With GFN1-xTB (tight binding), we obtain for ordered Ge₀.₂Si₀.₈C [I-4m2] a volume of 11 Å^3/atom.

Experiment gives LiNaTe (Pnma) a volume of 25.07 Å³/atom (diffraction). Calculations on LiNaTe [P4/nmm] with MACE-MPA-0 (machine-learned potential) yield a volume of 25 Å^3/atom.

With PET-OMat-S+D3(BJ) (machine-learned potential), we obtain for Br₂Cl₄Cs₂Se [I4/mmm] a volume of 32 Å^3/atom.

Calculations on GeN₂OSi [P1] (under biaxial strain of -0.75% in the (001) plane) with DFT-HSE06 yield a volume of 12 Å^3/atom.

Calculations on BiCuRb₂ [Cmcm] with MACE-MPA-0 (machine-learned potential) yield a volume of 39 Å^3/atom.

In experiments on Ir2Nd (Fd-3m), the volume is 18.33 Å³/atom (diffraction). With MS-B86bl, we obtain for Ir₂Nd [Fd-3m] a volume of 18 Å^3/atom.

Calculations on AgSc₂Zn [Cmcm] with AM05 yield a volume of 19 Å^3/atom.

Calculations on AsRuSb [Pmn2₁] with PET-OMat-S (machine-learned potential) yield a volume of 19 Å^3/atom.

With LAK, we obtain for MoP₂V [P-3m1] a volume of 14 Å^3/atom.

With AM05, we obtain for FeIn [P6/mmm] a volume of 17 Å^3/atom.

With DFT-PBEsol, we obtain for GaSScSe₂TeZn [P1] a volume of 26 Å^3/atom.

Experiment gives NiP2 (C2/c) a volume of 14.59 Å³/atom (diffraction). With DFT-PBEsol, we obtain for NiP2 [P21/c] a volume of 14 Å^3/atom.

With r²SCAN+D3(BJ)-ATM, we obtain for Cs₃H₄KPt₂ [P-4m2] a volume of 28 Å^3/atom.

Calculations on Ag₂Cu₂InSn [I4mm] with DFT (LDA) yield a volume of 17 Å^3/atom.

Calculations on AlGa₂PSb₂ [P3m1] with MS-PBEl yield a volume of 27 Å^3/atom.

With rev-vdW-DF2, we obtain for BaO₆PPd [P312] a volume of 14 Å^3/atom.